Computed values

1. tetragonal Ba4La2Fe3GaO12F2 (space group P4mm): r2SCAN+U shear modulus 59 GPa, Young's modulus 152 GPa
2. tetragonal W42Tc6Si11 (space group P4mm): r²SCAN shear modulus 165 GPa, Young's modulus 416 GPa
3. monoclinic Bi2Sb2TeSe5 (space group P2/m): r2SCAN+rVV10 shear modulus 20 GPa, Young's modulus 50 GPa
4. orthorhombic Li9Mg8Ni2 (space group Cmmm): r²SCAN shear modulus 15 GPa, Young's modulus 39 GPa
5. rhombohedral Na2Hf3N4 (space group R-3m): GGA-PBEsol shear modulus 40 GPa, Young's modulus 104 GPa
6. BaPt5 (space group P6/mmm): r²SCAN shear modulus 68 GPa, Young's modulus 179 GPa
7. tetragonal CuAl2PN4 (space group I-42m): r²SCAN shear modulus 121 GPa, Young's modulus 306 GPa
8. TcPt3 (space group R-3m): r²SCAN shear modulus 86 GPa, Young's modulus 234 GPa
9. monoclinic KNaCuNbOTe3 (space group P2_1/c): r²SCAN shear modulus 6 GPa, Young's modulus 17 GPa
10. TiO (space group P-62m): GGA-PBEsol shear modulus 145 GPa, Young's modulus 362 GPa
11. orthorhombic Cu2HgSiTe4 (space group Pnma): r2SCAN+rVV10 shear modulus 21 GPa, Young's modulus 54 GPa
12. orthorhombic RbMn7Ge2 (space group Cmcm): r²SCAN shear modulus 23 GPa, Young's modulus 55 GPa
13. rhombohedral RbBS2 (space group R-3c): r²SCAN shear modulus 6 GPa, Young's modulus 15 GPa
14. Th3P4-type Zr3N4: r²SCAN shear modulus 110 GPa, Young's modulus 277 GPa; vs expt.: Zr3N4 (Pnma): Young's modulus = 171.5 GPa (film, mean of five paired hardness and modulus readings)
15. monoclinic Ba4Ti3O10 (space group C2/c): r²SCAN shear modulus 24 GPa, Young's modulus 63 GPa
16. triclinic RbSc13Ti6S32 (space group P-1): r2SCAN+rVV10 shear modulus 26 GPa, Young's modulus 63 GPa
17. orthorhombic Zr14N19 (space group Cmcm): r²SCAN shear modulus 113 GPa, Young's modulus 291 GPa
18. monoclinic ZrW2O6 (space group P2_1/c): r²SCAN shear modulus 120 GPa, Young's modulus 314 GPa
19. rhombohedral YbY2HfSe6 (space group R3): r²SCAN shear modulus 26 GPa, Young's modulus 69 GPa
20. orthorhombic YHf2ZrN5 (space group Cmcm): r²SCAN shear modulus 128 GPa, Young's modulus 320 GPa
21. rhombohedral Ru3IrSi4 (space group R3): r²SCAN shear modulus 79 GPa, Young's modulus 209 GPa
22. triclinic Ti15S28 (space group P-1): r2SCAN+rVV10 shear modulus 38 GPa, Young's modulus 92 GPa
23. orthorhombic ordered Sn0.25Ge0.75O2 (space group Immm): r²SCAN shear modulus 125 GPa, Young's modulus 319 GPa
24. monoclinic CoOsSiP7 (space group Pc): r²SCAN shear modulus 113 GPa, Young's modulus 268 GPa